Formula  Symmetry  System  Theory  Result  experimental value
zinc-blende AlAs  F-43m  -1.6% uniaxial strain along [001]  GGA-PBEsol  theoretical density 3.710 g cm⁻³; mean nearest-neighbour distance 2.456 Å; shortest As nearest-neighbour distance 2.456 Å; d_max from As to its first coordination shell 2.456 Å; mean transverse normal strain 0.549 %  unstrained AlAs (F-43m): density 3.79 g/cm³ (298 K)
L12 SnPt₃  Pm3̄m, No. 221  6 GPa  GGA-PBEsol  volume per atom 15.7 Å3/atom  SnPt3 (Pm-3m) at ambient pressure: volume 16.00 Å³/atom (diffraction)
NiSi₂  Fm3̄m, No. 225  uniaxial strain ε = -0.75% along [001]  GGA-PBEsol  volume per atom 13.0 Å3/atom  unstrained NiSi2 (Fm-3m): volume 13.17 Å³/atom (diffraction)
AlBPSb  P3m1, No. 156  3 GPa  GGA-PBEsol  lowest zone-center optical phonon frequency (negative if imaginary) 78.03 cm-1; mean κ_lat (T = 300 K) 77.92 W m⁻¹ K⁻¹; κph(300 K) perpendicular to the c axis 90.84 W m⁻¹ K⁻¹; lattice contribution to the c-axis thermal conductivity at 300 K 52.09 W m⁻¹ K⁻¹; direction-averaged lattice contribution to the thermal conductivity at 300 K with every element isotopically pure 80.70 W m⁻¹ K⁻¹  -